Simulation summary

With PBEsol, we obtain for Hf3Zr3PdSb2 in P31m a density of states within about 0.4 eV of the Fermi level of 0.667 states/eV per atom.
Calculations on a neutral aluminum vacancy (V_Al) (site 2 of 2) in ScAl5N6 in P31m (36-atom host supercell) with CAM-B3LYP (remark: doubtful) yield a calculated widest gap near the Fermi level of 3.836 eV.
With WC, we obtain for HfPd3 in Pm-3m (remark: doubtful: the average over energy may be far from the value at the Fermi level itself, and can even change the other way) a density of states within about 0.4 eV of the Fermi level of 0.609 states/eV per atom.
Calculations on Pb substituting for Sn (next to 3 Ni and 3 Pd) in PdAuNiSn2 in P3m1 (1 in 12) with HSE06 yield a substitution energy of 0.73 eV.
With HISS, we obtain for a sheet of In2SSe2 in C2/m (2 layers) an ionization energy of 7.03 eV.
With PBEsol, we obtain for a (100) surface slab of Sc2AlN3 (≈11-Å-thick layer, film plane {211} in the underlying cubic frame) a lattice constant a of 3.071 Å, a lattice constant b of 7.518 Å, a mean distance to the nearest neighbour of 2.024 Å and a height between the outermost atoms of 9.200 Å.
With PBEsol, we obtain for a neutral palladium vacancy (V_Pd) (site 1 of 5) in MgZr3Pd12 in P4/mmm (32-atom host supercell) a density of states within about 0.4 eV of the Fermi level of 0.330 states/eV per atom.
Calculations on Ca3SeC3 in P-6m2 with HSE06 yield a calculated smallest direct gap of 2.775 eV and a hole mass (harmonic mean over directions) of 0.650 m_e.
Calculations on a (0001) slab of Fe4Ni in R-3m (10.0 Å thin film) with r2SCAN+rVV10 yield a density of states within about 0.2 eV of the Fermi level of 1.144 states/eV per atom, a spin polarisation near the Fermi level of -74.46 % and a largest spin moment on one atom of 3.022 μB.
Calculations on La3Pt4Zn3Cd in Cm with PET-OMAD-S (machine-learned potential) yield a shear modulus (Hill average) of 16.80 GPa, a Young's modulus (Hill average) of 47.58 GPa, a highest zone-centre vibration of the computed cell of 185.1 cm⁻¹, an energy of mixing from La3Pt4Zn4 and La3Pt4Cd4 in the Immm structure of 2.420 meV/atom, a Poisson's ratio (Hill average) of 0.416 and a longitudinal speed of sound in a polycrystal of 3.252 km/s.
Calculations on I substituting for Te in LiLuSTe in P3m1 (1 in 9) with r2SCAN+D3(BJ) (remark: doubtful: the moment doesn't fit the electron count, so bands are partly filled on this k-mesh) yield a net spin moment of the cell of 0.750 μB and a largest spin moment on one atom of 0.034 μB.
Calculations on SiS2 in Pna21 with PBEsol yield a formation energy of -0.64 eV/atom. Experimentally, SiS2 (Ibam) has a formation enthalpy of -250.6 kJ/mol, or -0.8658 eV/atom (298 K).
With PET-OMat-S+D3(BJ) (machine-learned potential), we obtain for ZrBrClI2 in C2 a formation energy of -1.57 eV/atom.
With r²SCAN, we obtain for Ti3MoCo2Si2Ge in Pm a volume of 13.7 Å³/atom.
With r²SCAN, we obtain for HfCo3Al2 in P-3m1 a lattice constant a of 4.166 Å and a lattice constant c of 10.25 Å.
With r²SCAN, we obtain for Sr6ZnBi2 in P-62m a lowest optical phonon at the zone centre (negative if imaginary) of 44.27 cm⁻¹.
With WC, we obtain for tungsten on the molybdenum site (W_Mo) in MoVSe2Te2 in P3m1 (on 1 of 4 sublattice sites) a density of states within about 0.4 eV of the Fermi level of 0.311 states/eV per atom, a spin polarisation near the Fermi level of -23.64 %, a net spin moment of the cell of 3.381 μB and a largest spin moment on one atom of 0.806 μB.
With PET-OMAD-S+D3(BJ) (machine-learned potential), we obtain for neutral antisite nitrogen on the phosphorus sublattice (N_P) (site 1 of 4) in Al6NP4As in Pm (pure-element reservoirs, 24-atom supercell) a formation energy of -0.04 eV.
Calculations on Au substituting for Pt (site 1 of 3) in Pt5Ni3Cu8 in C2/m (1 in 15) with HISS yield a density of states within about 0.4 eV of the Fermi level of 0.317 states/eV per atom.
With HSE06, we obtain for nitrogen on the oxygen site (N_O) (next to 1 Sn) in CaSnO3 in P21/c (on 1 of 24 sublattice sites) a calculated widest gap near the Fermi level of 2.756 eV, a calculated gap between filled and empty levels of 2.756 eV, a net spin moment of the cell of 1 μB and a largest spin moment on one atom of 0.728 μB. When undoped CaSnO3 (Pnma) is measured, the band gap is 4.6 eV (powder, diffuse reflectance).
With PET-OMat-S (machine-learned potential), we obtain for a neutral Al vacancy in MgZr2Al in P4/mmm (36-atom cell, from the pure elements) a formation energy of 2.98 eV.
With TM, we obtain for Be substituting for Al in NiAl2O4 in I41/amd (1 in 8) (remark: doubtful: it includes the strain energy of another functional's geometry) a substitution energy of 2.39 eV.
With HSE06+D3(BJ), we obtain for neutral antisite selenium on the tellurium sublattice (Se_Te) (next to 1 Hf and 2 Zr) in HfZrSe3Te in Pm (pure-element reservoirs, 24-atom supercell) (remark: doubtful: it includes the strain energy of another functional's geometry) a formation energy of -0.81 eV.
With HSE06, we obtain for the (110) surface of La2Ni2Ga in Cmmm (11.3 Å film) (remark: doubtful: it includes the strain energy of another functional's geometry) a surface energy of 1.09 J/m2.